First-principles data

* SiP (space group R-3m): HSE06+D3(BJ) volume per atom 19 Å3/atom [experiment: SiP (Cmc21): volume = 20.64 Å³/atom (293 K, diffraction)]
* CaAl2Te4 (space group P4/nbm), under biaxial strain of -0.5% in the (001) plane: HSE06 calculated energy gap 2.0 eV
* NbMo2Se2Te4 (space group P3m1), under biaxial strain of -1.5% in the (0001) plane: optB88-vdW D(E) averaged from about 0.2 eV below to about 0.2 eV above EF 0.477 states/eV per atom
* Co2FeAl (space group Fm-3m), under biaxial strain of -1% in the (001) plane: LDA D(E) averaged from about 0.2 eV below to about 0.2 eV above EF 0.504 states/eV per atom, mean Fermi velocity ⟨vF⟩ 3.766 10⁵ m/s, spin polarization near the Fermi level -12.05 %, largest local spin magnetic moment μ_spin 2.538 Bohr magnetons, total energy per atom referenced to zero strain 2.011 meV/atom, mean in-plane stress σ∥ (positive = tensile) -3.023 GPa [experiment: CoFe0.5Al0.5 (Pm-3m): ordered moment = 2.68 μB (film, 10 nm, for Fe, 300 K, XMCD sum rules)]